{"compound": "TaIrCo4", "space_group": "F-43m", "method": "HISS", "net magnetic moment μ [μB/atom]": 1.25}
{"compound": "Mn2PbF6", "space_group": "P-31m, trigonal", "system": "spin-polarized, FM", "method": "optB88-vdW", "cell volume per atom [Å3/atom]": 15.6}
{"compound": "Bi3Ga3Au4", "space_group": "P3m1, trigonal", "system": "with the lattice vectors of Au4Ga3Sb3", "method": "PET-OMAD-S (machine-learned potential)", "G_VRH [GPa]": 8.55, "isotropic Young's modulus in the Voigt–Reuss–Hill (VRH) scheme [GPa]": 24.98, "elastic stiffness coefficient c11 [GPa]": 125.1, "elastic stiffness coefficient c12 [GPa]": 95.74, "elastic stiffness coefficient c13 [GPa]": 92.71, "elastic stiffness coefficient c33 [GPa]": 129.8}
{"compound": "Al2GaSc2N5", "space_group": "I-4m2, tetragonal", "method": "DFT-PBEsol", "conduction-band effective mass [m_e]": 0.76}
{"compound": "Al2CuAgAu4", "space_group": "R-3m, rhombohedral", "method": "SCAN+rVV10", "density of states within about 0.2 eV of the Fermi energy [states/eV per atom]": 0.249}
{"compound": "GeC", "space_group": "P3m1, trigonal", "system": "with the lattice vectors of SiC", "method": "DFT-r2SCAN", "conduction-band effective mass [m_e]": 0.46}
{"compound": "Ca2MnWO6", "space_group": "P21/c", "method": "DFT-HSE06", "net magnetic moment μ [μB/atom]": 0.50}
{"compound": "D019 V3Sn", "space_group": "P63/mmc", "measured": "volume 15.99 Å³/atom (diffraction)", "method": "MACE-MPA-0 (machine-learned potential)", "cell volume per atom [Å3/atom]": 15.5}
{"compound": "GaInS3", "space_group": "P61, hexagonal", "system": "1.5 GPa", "method": "PET-OMAD-S (machine-learned potential)", "cell volume per atom [Å3/atom]": 22.2}
{"compound": "K2Cd2STeSe", "space_group": "Cm", "system": "-1.5% biaxial strain in the (001) plane", "method": "DFT-HSE06", "calculated bandgap [eV]": 2.17}
{"compound": "BiSc3SeO5", "space_group": "P21/m, monoclinic", "method": "DFT-HSE06", "calculated bandgap [eV]": 2.84}
{"compound": "Ti4AuTl3", "space_group": "P4/mmm", "method": "DFT-PBEsol", "elastic stiffness coefficient c33 [GPa]": 155.4, "elastic stiffness coefficient c44 [GPa]": 76.65, "Hill-averaged Poisson ratio": 0.304, "isotropic aggregate VP [km/s]": 4.013, "shear sound speed (polycrystalline) [km/s]": 2.128, "Debye temperature ΘD from the average sound velocity [K]": 268.0}